PBEsol predicts that strontium zirconium trioxide (P4mm, No. 99) (P = 5 GPa) has an atomic volume of 13.7 Å^3/atom. Experimentally, SrZrO3 (Pnma) at ambient pressure has a volume of 13.79 Å³/atom (diffraction).

PBEsol predicts that CoNiGeSi (Pmm2) (-2% biaxial strain in the (100) plane) has an atomic volume of 11.7 Å^3/atom.